DFT results

Compound  Space group  Case  experiment  Method  Cell volume per atom [A^3/atom]
1T-MnSe₂  -  +2.25% (0001) biaxial strain  unstrained MnSe2 (Pa-3): volume = 22.02 Å³/atom (diffraction)  r²SCAN+rVV10  21.2
AgCuB₂S₄  I4̄  -  -  DFT (LDA)  14.5
Ir₃V₂  I4/mmm  -  -  DFT (LDA)  13.7
Ti₂CrSiC₄  P3m1  -  -  DFT (PBEsol)  11.6
MoTiS₄  R3m  uniaxially strained by -2.4% along [11̄00]  -  HSE06+D3(BJ)  16.9
In₅Mg₃Pt₄  P4̄3m  -  -  DFT (r2SCAN)  21.3
InAuLaCa  F4̄3m  -  -  AM05  26.5
wurtzite MgTe  P6₃mc  -  volume = 32.42 Å³/atom (diffraction)  PET-MAD-S 1.6 (machine-learned potential)  33.8
ordered Na₀.₅Li₁.₅Se  P4̄m2  -  -  DFT (PBEsol)  19.7
B2 CoAl  Pm-3m  -  -  vdW-DF2  12.1
Ga₂In₂Ba  I4/mmm  4 GPa  -  DFT (LDA)  22.7
Al₃AgMg₃Ge₂  P6̄2m  -  -  DFT (r2SCAN)  18.1